First-principles data

According to r2SCAN meta-GGA, ZnCdCu4O8 (I-4) has a density of 6.56 g/cm³, an energy above competing phases of 44 meV/atom and a cohesive energy of 3.77 eV/atom. According to DFT (PBEsol), La2Ca2Li12Te3 (P4/nmm) has a density of 2.84 g/cm³, an energy above competing phases of 25 meV/atom and a states at Fermi level of 0.52 per eV per atom. According to r2SCAN meta-GGA, Tc3OsN2 (P63/mmc) has a density of 12.80 g/cm³, an energy above competing phases of 41 meV/atom, a cohesive energy of 6.20 eV/atom and a states at Fermi level of 0.52 per eV per atom. At the r2SCAN+rVV10 level, zinc-blende AlN shows a density of 3.27 g/cm³, an energy above competing phases of 25 meV/atom and a cohesive energy of 5.92 eV/atom. Measurements on AlN (P63mc) find a density of 3.3 g/cm³ (ceramic, AlN > 97%) and a cohesive energy of 5.85 eV per atom (with the zero-point energy taken out). According to r2SCAN meta-GGA, RuSc3C4 (C2/m) has a density of 5.11 g/cm³, an energy above competing phases of -95 meV/atom, a cohesive energy of 6.69 eV/atom and a states at Fermi level of 0.23 per eV per atom. At the r2SCAN+rVV10 level, C2H4B7N7 (Pm) shows a density of 2.04 g/cm³, an energy above competing phases of 11 meV/atom and a cohesive energy of 6.16 eV/atom. According to r2SCAN meta-GGA, Re3CN (R-3m) has a density of 17.43 g/cm³, an energy above competing phases of 5 meV/atom, a cohesive energy of 7.08 eV/atom and a states at Fermi level of 0.18 per eV per atom. At the r2SCAN meta-GGA level, Pd2Li (R-3m) shows a density of 8.59 g/cm³, an energy above competing phases of 85 meV/atom, a cohesive energy of 3.51 eV/atom and a states at Fermi level of 0.56 per eV per atom. According to r2SCAN meta-GGA, Nb4Ca3NaO12 (Pm) has a density of 4.85 g/cm³, an energy above competing phases of 28 meV/atom, a cohesive energy of 6.36 eV/atom and a states at Fermi level of 0.27 per eV per atom. At the r2SCAN meta-GGA level, ZnCu2P8 (P21/c) shows a density of 3.90 g/cm³, an energy above competing phases of 49 meV/atom and a cohesive energy of 3.46 eV/atom. At the r2SCAN+rVV10 level, TaSe3 (P21/m) shows a density of 7.69 g/cm³, an energy above competing phases of 16 meV/atom, a cohesive energy of 4.82 eV/atom and a states at Fermi level of 0.18 per eV per atom. At the r2SCAN meta-GGA level, Be4Cu3Rh (Im-3m) shows a density of 6.93 g/cm³, an energy above competing phases of 21 meV/atom, a cohesive energy of 4.31 eV/atom and a states at Fermi level of 0.40 per eV per atom. According to r2SCAN meta-GGA, Ga7Ni2Co (I4/mmm) has a density of 7.57 g/cm³, an energy above competing phases of 61 meV/atom, a cohesive energy of 3.62 eV/atom and a states at Fermi level of 0.48 per eV per atom. At the r2SCAN+U level, V2ZnK2O7 (P-421m) shows a density of 2.99 g/cm³ and an energy above competing phases of -18 meV/atom. According to r2SCAN+rVV10, K3C4S (R-3m) has a density of 1.73 g/cm³, an energy above competing phases of 54 meV/atom, a cohesive energy of 5.03 eV/atom and a states at Fermi level of 0.17 per eV per atom. According to r2SCAN meta-GGA, Rh2O3(II)-type In2O3 has a density of 7.47 g/cm³, an energy above competing phases of 39 meV/atom and a cohesive energy of 4.48 eV/atom. In the lab, In2O3 (Ia-3) shows a cohesive energy of 4.46 eV per atom (heats of formation). In the lab, In2O3 (bcc, Ia-3) shows a density of 7.18 g/cm³. According to r2SCAN meta-GGA, RuSrO3 (C2/c) has a density of 6.28 g/cm³, an energy above competing phases of 11 meV/atom, a cohesive energy of 5.36 eV/atom and a states at Fermi level of 0.25 per eV per atom. In experiments on RuSrO3 (orthorhombic, Pnma), the density is 6.484 g/cm³. At the r2SCAN+rVV10 level, cinnabar (HgS) (P3221) shows a density of 8.11 g/cm³, an energy above competing phases of -158 meV/atom and a cohesive energy of 2.15 eV/atom. Experiment gives HgS (P3221) a density of 8.09 g/cm³ (vermilion). Experiment gives HgS (phase not stated) a cohesive energy of 95 kcal/mol. At the r2SCAN meta-GGA level, Zn3Li (R32) shows a density of 5.81 g/cm³, a cohesive energy of 1.67 eV/atom and a states at Fermi level of 0.199 per eV per atom. According to r2SCAN meta-GGA, GeAsTe (Pnna) has a density of 4.83 g/cm³, an energy above competing phases of 1 meV/atom and a cohesive energy of 3.06 eV/atom. At the r2SCAN meta-GGA level, AlSiO2N (Cc) shows a density of 2.66 g/cm³ and a cohesive energy of 6.24 eV/atom. According to r2SCAN meta-GGA, MoPt2-type CrNi2 (Immm) has a density of 8.44 g/cm³, an energy above competing phases of 12 meV/atom, a cohesive energy of 4.25 eV/atom and a states at Fermi level of 0.91 per eV per atom. According to r2SCAN meta-GGA, Re6ZnCu3AsTe3S7 (R3c) has a density of 7.19 g/cm³, an energy above competing phases of 83 meV/atom and a cohesive energy of 4.58 eV/atom. According to r2SCAN meta-GGA, Be2PO3N (P21/m) has a density of 3.00 g/cm³, an energy above competing phases of 61 meV/atom and a cohesive energy of 5.73 eV/atom.